formula & symmetry & system & observed & theory & remark & result \\
\hline
rock-salt argentous fluoride & - & - & - & revPBE+SOC & doubtful & density of states within about 0.2 eV of the Fermi level 0.173 states/eV per atom \\
Cs$_2$F$_6$InRb & Fm$\bar{3}$m, no. 225 & - & - & PBE & without LO-TO splitting & top optical phonon 469 cm-1 \\
trigonal elemental selenium & P3$_2$21, no. 154 & -2.25% axial strain along [11$\bar{2}$0] at fixed cross-section & unstrained Se (hexagonal selenium, P3121): band gap = 1.8 eV (quoted experimental value) & HSE06@PBE & - & computed band gap 1.5 eV \\
ordered Si$_{0.5}$Ge$_{0.5}$ & Cm, no. 8 & - & - & LDA & - & volume 21 Å³/atom \\
SnCl3 & P-31m & - & - & rSCAN & doubtful: it includes the strain energy of another functional's geometry & energy of formation -1.0 eV/atom \\
HfRu$_6$Si$_4$Sr & P6/mmm, no. 191 & - & - & PBE & - & density of states within about 0.4 eV of the Fermi level 0.833 states/eV per atom \\
platinum disulphide & Pnnm, no. 58 & - & PtS2 (P-3m1): formation enthalpy = -26 kcal/mol (298 K) & revPBE & - & energy of formation -0.1 eV/atom \\
wurtzite InN & P63mc & - & Vickers hardness = 11.2 GPa, Debye temperature = 660 K (wurtzite, calorimetric, calorimetry); InN (P63mc): C44 = 55 GPa (film, grazing-incidence inelastic x-ray scattering) & PET-OMat-S+D3(BJ) (machine-learned potential) & - & elastic constant C44 52.77 GPa; Poisson's ratio (Hill average) 0.308; Vickers hardness (empirical estimate) 8.541 GPa; longitudinal speed of sound in a polycrystal 5.478 km/s; transverse speed of sound in a polycrystal 2.886 km/s; elastic Debye temperature 383.3 K \\
GeN$_4$Si$_2$ & P2$_1$/m, no. 11 & biaxial ε$_∥$ = -0.8%, (001) plane & - & GFN1-xTB (tight binding) & - & hole mass (harmonic mean over directions) 2.121 m_e; energy relative to the unstrained cell 1.459 meV/atom; mean in-plane stress, positive in tension -2.476 GPa \\
K2BiAsSnS6 & P3 & - & - & r2SCAN & - & computed band gap 1.5 eV \\
gamma-trigermanium tetranitride & - & - & - & PBE & - & energy relative to the I-43d structure 39.17 meV/atom \\
vacancy-ordered double perovskite rubidium hexaiodopalladate(IV) & - & - & - & PET-OMat-S (machine-learned potential) & - & bulk modulus 9 GPa \\
ordered GaAl$_{0.5}$In$_{0.5}$NAs & P3m1, no. 156 & - & - & WC & - & volume 18 Å³/atom \\
Ga$_4$N$_3$P & P3m1, no. 156 & biaxial ε$_∥$ = -1.5%, (10$\bar{1}$0) plane & - & PET-OMat-S (machine-learned potential) & - & volume 13 Å³/atom \\
ordered ZnS$_{0.6}$Se$_{0.4}$ & R3m, no. 160 & - & - & PET-MAD-S 1.6 (machine-learned potential) & - & energy of formation -1.0 eV/atom \\
Ru2IrNi & P2/m & at 20 GPa & - & LAK & - & volume 13 Å³/atom \\
O$_4$Se$_2$Sn$_3$ & C2, no. 5 & - & - & PBE & - & hole mass (harmonic mean over directions) 2.260 m_e \\
ordered W$_{0.5}$Mo$_{0.5}$O$_3$ & P2$_1$, no. 4 & - & - & PBEsol & - & lattice constant a 3.894 Å; lattice constant b 7.509 Å; lattice constant c 7.628 Å; density 5.595 g/cm³; mean distance to the nearest neighbour 1.784 Å; β of the conventional cell 90.04 ° \\
Sr₂HfNbO₆ & P4/mmm & - & - & PBEsol & - & density of states within about 0.2 eV of the Fermi level 0.256 states/eV per atom; shear modulus (Hill average) 88.32 GPa; Young's modulus (Hill average) 227.6 GPa; elastic constant C11 291.0 GPa; elastic constant C12 162.2 GPa; elastic constant C13 83.05 GPa \\
CdO$_6$Sn$_5$ & Pmm2, no. 25 & biaxial ε$_∥$ = -4.5%, (001) plane & - & LDA & - & volume 16 Å³/atom \\
AgCrSeTe & R3m, no. 160 & biaxial ε$_∥$ = +3%, (0001) plane & - & LDA & - & net moment 0.8 μB/atom \\
Fe$_3$O$_6$Te & R3, no. 146 & - & - & MACE-MPA-0 (machine-learned potential) & - & lowest optical phonon at the zone centre (negative if imaginary) 119.6 cm⁻¹ \\
WMoS3Te & P3m1 & -3% biaxial strain in the (0001) plane & - & PBE+D3(BJ) & - & energy relative to the unstrained cell 29.81 meV/atom; mean in-plane stress, positive in tension -8.768 GPa \\
ClMn$_2$Sb & P$\bar{6}$m2, no. 187 & - & - & MACE-MPA-0 (machine-learned potential) & - & lowest optical phonon at the zone centre (negative if imaginary) -57.43 cm⁻¹ \\
KZnErH6 & P3m1 & - & - & MACE-MPA-0 (machine-learned potential) & not the ground state & volume 10 Å³/atom \\
Al$_2$CoCu & P4/mmm, no. 123 & - & - & PBE & - & lowest optical phonon at the zone centre (negative if imaginary) 148.4 cm⁻¹ \\
C$_3$Ge$_3$Si$_4$Sn$_2$ & P3m1, no. 156 & P = 4 GPa & - & rev-vdW-DF2 & - & density of states within about 0.4 eV of the Fermi level 0.271 states/eV per atom \\
perovskite caesium cadmium fluoride & - & biaxial ε$_∥$ = +2%, (001) plane & - & r2SCAN & - & mean electron mass 0.42 m_e \\
Al$_3$C$_4$Zr$_2$ & P6$_3$/mmc, no. 194 & - & Al3C4Zr2 (P63/mmc): a = 3.34 Å (film, in-plane X-ray diffraction); Al3C4Zr2 (P63mc): density = 4.73 g/cm³ (ceramic) & PBE & - & density 4.752 g/cm³; mean distance to the nearest neighbour 2.117 Å; lattice constant a 3.358 Å; lattice constant c 22.29 Å; mean distance from the Zr site to its 6 nearest neighbours 2.410 Å \\
FHK$_2$ & P4/mmm, no. 123 & biaxial ε$_∥$ = +2%, (110) plane & - & r2SCAN & - & lowest optical phonon at the zone centre (negative if imaginary) 88.87 cm⁻¹; mean electronic relative permittivity 2.223; long-wavelength refractive index (mean over directions) 1.491 \\
RbSe$_6$Te$_2$ & R$\bar{3}$m, no. 166 & - & - & PET-MAD-S 1.6 (machine-learned potential) & - & volume 35 Å³/atom \\
GaLiS$_4$V & Imma, no. 74 & - & - & SevenNet-l3i5 (machine-learned potential) & - & shear modulus (Hill average) 17.47 GPa; Young's modulus (Hill average) 47.66 GPa \\